DFT results

compound	symmetry	case	experiment	method	remark	result
InZrHfN	P2/m, #10	1/1 superlattice	-	MACE-MPA-0 (machine-learned potential)	-	volume 17.2 Å³ per atom
ordered Mo0.5W0.5	P4/nmm, #129	2/2 superlattice	-	PBEsol+DMFT	-	largest lasting moment of a d shell in the paramagnet 0.039 μB; largest instantaneous moment of a d shell 1.730 μB
Pt5Ru	Cmmm	-	-	SevenNet-0 (machine-learned potential)	-	formation energy 0.03 eV per atom
ZrHfSi2Se8	I-4, #82	-	-	PBEsol	-	volume 21.5 Å³ per atom
MgCaSbH	P-6m2, #187	-	-	TM	doubtful	hole mass (harmonic mean over directions) 0.315 m_e
VGeO2	R-3m, #166	-	-	LDA	doubtful: the result may owe much to the strain of another method's geometry	spin polarisation near the Fermi level 60.49 %; largest spin moment on one atom 1.540 μB
ZrTiSe4	P2/m	-	-	LDA	-	calculated band gap 0.00 eV
IrCrNb2	P4/mmm, #123	-	-	PBEsol	-	density of states within about 0.4 eV of the Fermi level 0.743 states/eV per atom
LaLuK2F8	P4/mmm	2 + 2 superlattice	-	HSE06	-	median energy of the optical transitions 15.12 eV
Au2PdCuPt2Ti2	P-4m2, #115	1/1 superlattice	-	EAM (force field)	-	shear modulus (Hill average) 36.35 GPa; Young's modulus (Hill average) 101.8 GPa; Poisson's ratio (Hill average) 0.400; longitudinal speed of sound in a polycrystal 3.960 km/s; transverse speed of sound in a polycrystal 1.616 km/s; elastic Debye temperature 217.7 K
Al2AuAgS4	P3m1, #156	1/1 superlattice	-	PET-OMat-S (machine-learned potential)	-	volume 18.6 Å³ per atom
NiAs-type SnIr	-	-	-	revTPSS	-	reflectance at 589 nm 59.10 %; refractive index at 589 nm 2.126; extinction coefficient at 589 nm 3.320; refractive index at 193 nm 1.498; extinction coefficient at 193 nm 2.394
ordered Mg0.5Cd0.5At2	P222_1, #17	2/2 superlattice	-	r²SCAN	-	mean electron effective mass 0.26 electron masses
Sn2Ca4SrBa3Si2	P1, #1	2/2 superlattice	-	HSEsol	-	calculated band gap 0.66 eV
cubic Laves phase Al2Y	-	-	-	PBEsol	-	volume 19.8 Å³ per atom
AuCuLaGe2	I-4m2, #119	-	-	HSE06	-	volume 19.5 Å³ per atom
isoferroplatinum (Pt3Fe)	-	-	ordered moment = 3.3 μB (Cu3Au type, for Fe, 0 K, saturation moment)	WC	not the ground state	density of states within about 0.4 eV of the Fermi level 1.064 states/eV per atom; spin polarisation near the Fermi level -39.15 %; largest spin moment on one atom 3.289 μB
Rb3Cs3TeSe5	P31m, #157	1/1 superlattice	-	HSE06	-	onset of strong absorption (10 per μm) 3.920 eV; reflectance at 589 nm 10.94 %; refractive index at 589 nm 1.988; extinction coefficient at 589 nm 0.002; refractive index at 193 nm 1.929; extinction coefficient at 193 nm 1.591
L12 Pt3Ti	Pm-3m, #221	-	volume = 14.80 Å³/atom (diffraction)	r²SCAN	-	volume 15.1 Å³ per atom
CoTi4	I4/m, #87	-	-	MACE-MPA-0 (machine-learned potential)	-	formation energy -0.18 eV per atom
TiRhCu2Ni2	Imm2	1 + 1 superlattice	-	PET-OMat-S (machine-learned potential)	-	formation energy -0.21 eV per atom
Cr4TaHf	F-43m, #216	-	-	r²SCAN	-	volume 14.1 Å³ per atom
BiHg2SbAs2	Pc, #7	2/2 superlattice	-	PBEsol	-	formation energy 0.07 eV per atom
Mo2Ag2CuAl3	P4mm	-	-	r²SCAN	-	formation energy 0.10 eV per atom
AgPt2	P-3m1, #164	-	-	rMS-RPBEl	-	volume 15.5 Å³ per atom
MgSnSeTe	P6_3mc, #186	-	-	PET-OMat-S (machine-learned potential)	-	volume 32.4 Å³ per atom
CsScO2	R-3m	-	-	PBEsol+U	-	elastic constant C33 208.0 GPa; elastic constant C44 34.04 GPa; highest zone-centre vibration of the computed cell 496.2 cm⁻¹; Poisson's ratio (Hill average) 0.263; longitudinal speed of sound in a polycrystal 5.691 km/s; transverse speed of sound in a polycrystal 3.227 km/s
CsHTe	P2_1/m, #11	-	-	PBEsol	doubtful	mean electron effective mass 0.66 electron masses
ZnMgSr2N	P4/mmm, #123	-	-	EV93	-	density of states within about 0.4 eV of the Fermi level 0.689 states/eV per atom
Pd8PtBa3	R-3m, #166	-	-	r²SCAN	-	density of states within about 0.4 eV of the Fermi level 0.609 states/eV per atom
SnSeS	I2_12_12_1, #24	1/1 superlattice	SnSeS (alloy, P-3m1): band gap = 1.59 eV (nanostructure, diffuse reflectance)	DD-RSH-CAM	-	calculated band gap 3.11 eV
Pt2Ag3Ti3	R-3m, #166	1/1 superlattice	-	LDA	doubtful: it includes the strain energy of another functional's geometry	formation energy -0.21 eV per atom